First-principles data

Q: What does HSE give for In2Cd3GeO8 (#1)?
A: The theoretical max. energy gap near EF is 1.948 eV and the theoretical ε(lowest unoccupied) − ε(highest occupied) is 1.948 eV.

Q: What does r²SCAN+rVV10 give for W2CuYO8 (#13)?
A: The theoretical max. energy gap near EF is 1.092 eV and the theoretical ε(lowest unoccupied) − ε(highest occupied) is 1.092 eV.

Q: What does HSE06+D3(BJ) give for Ga7AlTeSe7 (P3m1)?
A: The theoretical max. energy gap near EF is 1.470 eV and the theoretical ε(lowest unoccupied) − ε(highest occupied) is 1.470 eV.

Task: estimate the HSE result for zinc-blende GaAs.
Answer: theoretical max. energy gap near EF 1.369 eV and theoretical ε(lowest unoccupied) − ε(highest occupied) 1.369 eV
In the lab, it shows a band gap of 1.43 eV (sphalerite, at Γ).

Task: estimate the HSE result for ZnHgSe2 (#122).
Answer: theoretical max. energy gap near EF 0.955 eV and theoretical ε(lowest unoccupied) − ε(highest occupied) 0.955 eV

Q: What does PBEsol+D3 give for Sn incorporated on the Ge sublattice in orthorhombic ZnCu2GeS4 (1/4 substitution)?
A: The theoretical max. energy gap near EF is 0.564 eV and the theoretical ε(lowest unoccupied) − ε(highest occupied) is 0.564 eV.
When undoped ZnCu2GeS4 (orthorhombic, Pmn21) is measured, the band gap is 2.04 eV.

Task: estimate the HSE result for a neutral P antisite on the In site (next to 4 As) in Ga5In2P2As5 (#44) (28-atom supercell).
Answer: theoretical max. energy gap near EF 0.696 eV and theoretical ε(lowest unoccupied) − ε(highest occupied) 0.696 eV

Task: estimate the HSE result for Mg2C3 (#58).
Answer: theoretical max. energy gap near EF 2.431 eV and theoretical ε(lowest unoccupied) − ε(highest occupied) 2.431 eV

Task: estimate the HSE06+D3(BJ) result for Al incorporated on the Sn sublattice (site 2 of 5) in ZnSn7O8 (#38) (1/14 substitution).
Answer: theoretical max. energy gap near EF 0.716 eV and theoretical ε(lowest unoccupied) − ε(highest occupied) 0.000 eV

Q: What does HSE give for Sc6YN7 (#71)?
A: The theoretical max. energy gap near EF is 0.903 eV and the theoretical ε(lowest unoccupied) − ε(highest occupied) is 0.903 eV.

Q: What does r²SCAN give for Ir incorporated on the Pt sublattice in PtFeSb6 (#12) (1/4 substitution) (remark: doubtful: the moment doesn't fit the electron count, so bands are partly filled on this k-mesh)?
A: The theoretical max. energy gap near EF is 0.252 eV and the theoretical ε(lowest unoccupied) − ε(highest occupied) is 0.000 eV.

Q: What does HSE give for a neutral Cd interstitial in KAg3CdC6N6 (P312) (34-atom cell)?
A: The theoretical max. energy gap near EF is 1.887 eV and the theoretical ε(lowest unoccupied) − ε(highest occupied) is 1.452 eV.

Task: estimate the HSEsol result for In incorporated on the Tl sublattice (site 2 of 2) in Cu4Tl3NaTe2O12 (#12) (1/6 substitution) (remark: not the ground state).
Answer: theoretical max. energy gap near EF 1.584 eV, theoretical ε(lowest unoccupied) − ε(highest occupied) 1.584 eV, total spin magnetic moment of the cell 8 μB and maximum atom-resolved spin moment 0.733 μB

Q: What does r²SCAN give for an isolated sheet of ZrS2Br2?
A: The theoretical max. energy gap near EF is 1.877 eV and the theoretical ε(lowest unoccupied) − ε(highest occupied) is 1.877 eV.

Task: estimate the rVV10 result for BeSe (#164).
Answer: theoretical max. energy gap near EF 2.938 eV and theoretical ε(lowest unoccupied) − ε(highest occupied) 2.938 eV
In the lab, BeSe (F-43m) shows a band gap of 4.0 eV.

Task: estimate the HSEsol result for AgCd2AlSe4 (I-42m).
Answer: theoretical max. energy gap near EF 1.708 eV and theoretical ε(lowest unoccupied) − ε(highest occupied) 1.708 eV

Q: What does HSE give for Au3La3Sb4 (#220)?
A: The theoretical max. energy gap near EF is 0.914 eV and the theoretical ε(lowest unoccupied) − ε(highest occupied) is 0.914 eV.
When it is measured, the band gap is 0.15 eV (polycrystal, optical reflectivity).

Task: estimate the PBE0 result for Ge incorporated on the Sn sublattice in Sn2PbK2Se4 (#12) (1/12 substitution).
Answer: theoretical max. energy gap near EF 1.720 eV and theoretical ε(lowest unoccupied) − ε(highest occupied) 1.720 eV

Q: What does evGW@r²SCAN give for S incorporated on the O sublattice in powellite (MoCaO4) (1/16 substitution)?
A: The theoretical max. energy gap near EF is 5.064 eV and the theoretical ε(lowest unoccupied) − ε(highest occupied) is 5.064 eV.
In the lab, undoped MoCaO4 (I41/a) shows a band gap of 4.76 eV (single crystal, optical absorption edge).

Q: What does r²SCAN+rVV10 give for Pb substituting for Cu in NaCuMnSe2 (Cm) (1 in 6)?
A: The theoretical max. energy gap near EF is 0.948 eV and the theoretical ε(lowest unoccupied) − ε(highest occupied) is 0.948 eV.

Q: What does r²SCAN+rVV10 give for a neutral Ag antisite on the K site in CoAgK2H6 (#164) (30-atom supercell)?
A: The theoretical max. energy gap near EF is 1.933 eV and the theoretical ε(lowest unoccupied) − ε(highest occupied) is 1.933 eV.

Task: estimate the HSE result for a neutral missing Mg atom (site 1 of 4) in ZnCdMg2O4 (#6) (32-atom supercell) (remark: doubtful).
Answer: theoretical max. energy gap near EF 1.111 eV

Q: What does LDA give for Cs substituting for Ba (site 1 of 2) in Ba2WO5 (Pnma) (1 in 8)?
A: The theoretical max. energy gap near EF is 2.776 eV and the theoretical ε(lowest unoccupied) − ε(highest occupied) is 0.000 eV.
In experiments on undoped Ba2WO5 (Pnma), the band gap is 3.9 eV (powder, UV-vis diffuse reflectance).

Task: estimate the HSE result for Ag substituting for Bi (6-fold site) in BiNbO4 (P-1) (1 in 4).
Answer: theoretical max. energy gap near EF 2.132 eV and theoretical ε(lowest unoccupied) − ε(highest occupied) 1.522 eV
When undoped BiNbO4 (P-1) is measured, the band gap is 3.36 eV (powder, diffuse reflectance).

Task: estimate the rev-vdW-DF2 result for Sn incorporated on the Cu sublattice in CuSiO3 (#11) (1/6 substitution) (remark: not the ground state; doubtful).
Answer: theoretical max. energy gap near EF 0.575 eV
In the lab, undoped CuSiO3 (dehydrated dioptase, R-3) shows a band gap of 3.52 eV (powder, 300 K, UV-VIS reflectance).

Q: What does r²SCAN give for In4Ga3N7 (R3m)?
A: The theoretical max. energy gap near EF is 0.283 eV and the theoretical ε(lowest unoccupied) − ε(highest occupied) is 0.283 eV.

Task: estimate the r²SCAN+D3(BJ)-ATM result for Hf incorporated on the Hg sublattice in wurtzite-stannite HgCu2SiS4 (1/4 substitution).
Answer: theoretical max. energy gap near EF 0.529 eV and theoretical ε(lowest unoccupied) − ε(highest occupied) 0.529 eV

Task: estimate the r²SCAN0+SOC result for SnHgCu2Te4 (#121).
Answer: theoretical max. energy gap near EF 1.030 eV and theoretical ε(lowest unoccupied) − ε(highest occupied) 1.030 eV

Q: What does DSH give for Ni incorporated on the Fe sublattice in FeCaSbO5 (#15) (1/4 substitution)?
A: The theoretical max. energy gap near EF is 5.581 eV, the theoretical ε(lowest unoccupied) − ε(highest occupied) is 5.581 eV, the total spin magnetic moment of the cell is 2 μB and the maximum atom-resolved spin moment is 4.215 μB.

Q: What does r²SCAN+rVV10 give for Ga incorporated on the Pb sublattice (site 1 of 2) in Pb3Mg2S5 (#12) (1/12 substitution)?
A: The theoretical max. energy gap near EF is 0.314 eV and the theoretical ε(lowest unoccupied) − ε(highest occupied) is 0.000 eV.

Q: What does r²SCAN give for P substituting for O in delafossite CuInO2 (R-3m) (1 in 14)?
A: The theoretical max. energy gap near EF is 0.775 eV and the theoretical ε(lowest unoccupied) − ε(highest occupied) is 0.000 eV.

Q: What does TASK give for TlKO2 (#166)?
A: The theoretical max. energy gap near EF is 2.007 eV and the theoretical ε(lowest unoccupied) − ε(highest occupied) is 2.007 eV.